Simulation summary

At the HISS level, Ta substituting for Zr in Hf2Zr2Al3 (space group P6/mmm) (1 in 12) shows a DOS near EF (about ±0.4 eV) of 0.370 states/eV per atom. According to HISS, neutral V_{Se} (site 1 of 3) in triclinic ordered PtS₀.₈Se₀.₆Te₀.₆ (space group P1) (30-atom cell) has a DOS near EF (about ±0.4 eV) of 0.145 states/eV per atom. Experimentally, undoped HgO (Pnma) has a band gap of 2.2 eV (at an unstated temperature). At the HISS+SOC level, neutral V_{O} in monoclinic mercury oxide (space group C2/c) (36-atom cell) shows a theoretical maximum bandgap in the neighbourhood of the Fermi energy of 3.019 eV and a theoretical HOMO-LUMO energy gap ΔEHL of 3.019 eV. According to r2SCAN meta-GGA, tetragonal Ca₂InNi₄Si₃ (space group P-4m2) has a DOS near EF (about ±0.4 eV) of 0.567 states/eV per atom.